Simulation summary

Crystal & Space group & Case & expt. & Functional & Remark & Calculated band gap E$_g$ [eV] \\
\hline
Tl2LiSbI6 & Fm-3m & on the lattice of Cs2LiSbI6 & - & HSE06 & - & 2.32 \\
Ge2SSe & R-3m & - & Ge2SSe (alloy, Pnma): band gap 1.38 eV (polarised absorption and photoreflectance) & LDA & - & 0.00 \\
HfZrCN & R3m & - & - & PBEsol & - & 0.00 \\
Al$_4$P$_2$BiSb & Pmm2 & uniaxial [010] strain of -1.2% & - & PBEsol & doubtful: the gap is so narrow that the bands may be crossed or inverted & 0.13 \\
LiScO$_2$ & I4$_1$/amd & - & - & LDA (VWN) & - & 3.82 \\
SrAl$_2$SnO$_6$ & R32 & - & - & LDA & - & 0.59 \\
CdZn2S2Se & P3m1 & - & - & HSE06@PBE & - & 2.34 \\
CdSnO2 & Pm & on the lattice of MgSnO2 & - & PBE+D3(BJ) & - & 0.00 \\
hcp Y & - & uniaxial [11-20] strain of +1.5% & unstrained Y (α, P63/mmc): band gap 0 eV (a metal, no gap) & BLYP & - & 0.00 \\
ordered NiSi$_{0.25}$Ge$_{0.75}$ & Pm & uniaxial [010] strain of +2% & - & r2SCAN & - & 0.00 \\
Os$_2$B$_3$C & Pmn2$_1$ & pressurized to 4 GPa & - & LDA & - & 0.00 \\
Zr$_2$CSn MAX phase & P6$_3$/mmc & - & - & SCAN & - & 0.00 \\
full-Heusler NbFe2Al & Fm-3m & - & - & GW (G0W0 from PBEsol) & doubtful: the step to a band edge, which was taken from another method's bands, may not hold here & 0.25 \\
Ga$_4$AlAsPSb$_3$ & Cm & uniaxial [001] strain of +1.5% & - & HSE06@PBE & - & 0.69 \\
ordered Zr$_{0.5}$Hf$_{0.5}$O$_2$ & P4/mmm & pressurized to 15 GPa & - & mBJ & - & 4.89 \\
VNbS$_4$ & Cmmm & +3% isotropic strain within the (001) plane & - & LDA & - & 0.00 \\
hcp Ag & P6$_3$/mmc & - & Ag (phase not stated): band gap 0 eV (a metal, no gap) & revPBE & - & 0.00 \\
MgCd$_2$ZnS$_4$ & P3m1 & uniaxial [11-20] strain of +1.6%, laterally clamped & - & HSE06@PBE & - & 2.36 \\
SnAsGe$_2$ & Pmm2 & - & - & LDA & - & 0.00 \\
TiNbS$_4$ & P2$_1$/c & - & - & LDA & - & 0.00 \\
alpha-Hg$_2$MoO$_4$ & - & - & - & r2SCAN+rVV10 & - & 1.84 \\
CoTiCu2 & Pmmm & - & - & MS2 & - & 0.00 \\
Ag$_3$AsS$_3$ & C2/c & uniaxial [001] strain of -3% & unstrained Ag3AsS3 (R3c): band gap 2.0 eV (approximate) & LDA & - & 1.15 \\
TaO$_2$F & P4/mmm & uniaxial [001] strain of -1.2% & unstrained TaO2F (Pm-3m): optical gap 4.1 eV (powder, diffuse reflectance) & PBEsol & - & 1.50 \\